When AlF3 [Pm-3m] (+1% biaxial strain in the (001) plane) is calculated with r2SCAN+D3(BJ), the volume per atom is 12.0 Å^3/atom. When unstrained AlF3 (R-3c) is measured, the volume is 10.90 Å³/atom (diffraction).
We ran DFT-PBEsol on ordered PtGe0.5Si0.5 [Pmc2_1] (-0.8% [100] uniaxial strain) and found that its volume per atom is 15.6 Å^3/atom.
We ran PBE+U on cubic BaMoO3 and found that its volume per atom is 13.6 Å^3/atom.
We ran DFT-PBE on InSc3Al2N6 [P3m1] and found that its volume per atom is 13.5 Å^3/atom.
When BiSb3SeTe5 [Cm] is calculated with PBE+D3(BJ), the volume per atom is 31.1 Å^3/atom.
We ran DFT-r2SCAN on Sr3ZrTi2O9 [P4/mmm] and found that its volume per atom is 12.8 Å^3/atom.
We ran MEAM (force field) on CoCu [C2/m] and found that its volume per atom is 11.6 Å^3/atom.
We ran SevenNet-0+D3(BJ) (machine-learned potential) on ordered InP0.5As0.5 [Pmn2_1] (-0.5% [100] uniaxial strain) and found that its volume per atom is 26.7 Å^3/atom.
When ordered Al0.5In0.5GaO3 [P-3m1] is calculated with DFT-r2SCAN, the volume per atom is 10.6 Å^3/atom.
We ran DFT-r2SCAN on zinc-blende CdS [F-43m] (pressure: 4 GPa) and found that its volume per atom is 24.0 Å^3/atom. Experimentally, CdS (F-43m) at ambient pressure has a volume of 24.81 Å³/atom (diffraction).
When In6P3As2Sb [P-4m2] is calculated with SevenNet-l3i5 (machine-learned potential), the volume per atom is 29.1 Å^3/atom.
We ran EAM (force field) on CoPt [Pmma] and found that its volume per atom is 12.7 Å^3/atom. When CoPt (P4/mmm) is measured, the volume is 13.34 Å³/atom (diffraction).
When Ge [P43212] is calculated with DFT-PBE, the volume per atom is 22.2 Å^3/atom. When it is measured, the volume is 20.45 Å³/atom (diffraction).
We ran DFT-PBEsol on Zn3SeTe2 [Immm] and found that its volume per atom is 21.3 Å^3/atom.
When Ta3W3N4 [P4mm] is calculated with optB88-vdW, the volume per atom is 11.8 Å^3/atom.
We ran rev-vdW-DF2 on WMo2VS8 [Imm2] (ε_biax = -2.4% in the (010) plane) and found that its volume per atom is 17.0 Å^3/atom.
We ran DFT-PBE on ordered In0.25Al0.75P0.5As0.5 [Pmm2] (-1.6% [100] uniaxial strain) and found that its volume per atom is 23.3 Å^3/atom.
We ran DFT-PBE on layered hexagonal AlN (ε_biax = +1.5% in the (10-10) plane) and found that its volume per atom is 10.1 Å^3/atom. In the lab, unstrained AlN (P63mc) shows a volume of 10.43 Å³/atom (diffraction).
We ran DFT-PBE on ordered Ga0.75Al0.25N [P3m1] (-1% [0001] uniaxial strain) and found that its volume per atom is 11.4 Å^3/atom.
When InB2N3 [P3m1] (-3.6% uniaxial strain along [0001]) is calculated with DFT-PBEsol, the volume per atom is 8.5 Å^3/atom.
When Mo2Si5C7 [R3m] (pressure: 8 GPa) is calculated with SevenNet-l3i5 (machine-learned potential), the volume per atom is 10.8 Å^3/atom.
We ran DFT-r2SCAN on PbZnTe2 [P-4m2] and found that its volume per atom is 37.0 Å^3/atom.
When Ni6MnO8 [R-3m] (ε_biax = +0.5% in the (0001) plane) is calculated with DFT-PBE, the volume per atom is 9.7 Å^3/atom. When unstrained Ni6MnO8 (Fm-3m) is measured, the volume is 9.60 Å³/atom (diffraction).
We ran MACE-MPA-0 (machine-learned potential) on breithauptite (NiSb) [P6_3/mmc] (ε_biax = +2% in the (0001) plane) and found that its volume per atom is 18.2 Å^3/atom. Experiment gives unstrained NiSb (P63/mmc) a volume of 17.28 Å³/atom (diffraction).
We ran r2SCAN+D3(BJ) on Na4SeSO8 [F222] (-3.6% [100] uniaxial strain) and found that its volume per atom is 12.7 Å^3/atom.
We ran DFT (LDA) on ordered MnZr0.5Ti0.5O3 [R3] (ε_biax = -0.75% in the (0001) plane) and found that its volume per atom is 10.7 Å^3/atom.
We ran DFT-PBE on K2Ag2SeTe [P4mm] (+2.4% uniaxial strain along [001]) and found that its volume per atom is 29.7 Å^3/atom.
When GaAlNP [Pmm2] (-1.5% uniaxial strain along [100]) is calculated with PET-OMAD-S (machine-learned potential), the volume per atom is 15.0 Å^3/atom.
We ran MACE-MPA-0 (machine-learned potential) on ordered Sn0.5Ge1.5SiN4 [Pm] and found that its volume per atom is 12.6 Å^3/atom.
We ran PBE+D3(BJ) on BiSbSeTe2 [Cm] and found that its volume per atom is 30.9 Å^3/atom.
When In2O3 [P3_121] (ε_biax = +1% in the (11-20) plane) is calculated with DFT-r2SCAN, the volume per atom is 12.4 Å^3/atom. In the lab, unstrained In2O3 (R-3c) shows a volume of 12.61 Å³/atom (diffraction).
When Tl6GaSb [P-6m2] is calculated with DFT-PBE, the volume per atom is 30.5 Å^3/atom.